{"compound": "Sn2Ge2SSe3", "space_group": "Pm, #6", "method": "rev-vdW-DF2", "average volume per atom [Å^3/atom]": 25.0}
{"compound": "Ni6BSi2", "space_group": "P-62m, #189", "method": "SevenNet-0 (machine-learned potential)", "average volume per atom [Å^3/atom]": 10.3, "experiment": "volume = 10.38 Å³/atom (diffraction)"}
{"compound": "ordered Li0.5Cs0.5Br", "space_group": "P4/mmm, #123", "method": "PET-OMAD-S (machine-learned potential)", "average volume per atom [Å^3/atom]": 29.4}
{"compound": "intermetallic Sc2Pd3Al3", "space_group": "P-4m2, #115", "system": "+1.5% (001) biaxial strain", "method": "GGA-PBEsol", "average volume per atom [Å^3/atom]": 16.3}
{"compound": "T1-phase NaNbO3", "system": "-1.5% (001) biaxial strain", "method": "SevenNet-0 (machine-learned potential)", "average volume per atom [Å^3/atom]": 12.1, "experiment": "unstrained NaNbO3 (Pbcm): volume = 11.88 Å³/atom (diffraction)"}
{"compound": "γ-Zn3P2O8", "method": "LDA", "average volume per atom [Å^3/atom]": 11.6, "experiment": "Zn3P2O8 (C2/c): volume = 12.80 Å³/atom (diffraction)"}
{"compound": "AlB2-type YB2", "method": "GGA-PBE", "average volume per atom [Å^3/atom]": 12.1, "experiment": "volume = 11.98 Å³/atom (diffraction)"}
{"compound": "intermetallic Mg6AlSn", "space_group": "P-6m2, #187", "system": "+0.75% (11-20) biaxial strain", "method": "SevenNet-l3i5 (machine-learned potential)", "average volume per atom [Å^3/atom]": 22.0}